Compound & Symmetry & experiment & Functional & Result \\
\hline
molybdenum (Mo) & Im$\bar{3}$m, no. 229 & volume 15.59 Å³/atom (diffraction) & r2SCAN meta-GGA & volume per atom 16 Å3/atom \\
GaAl$_{2}$N$_{3}$ & I$\bar{4}$m2, no. 119 & - & DFT (PBEsol) & formation energy -1.2 eV/atom \\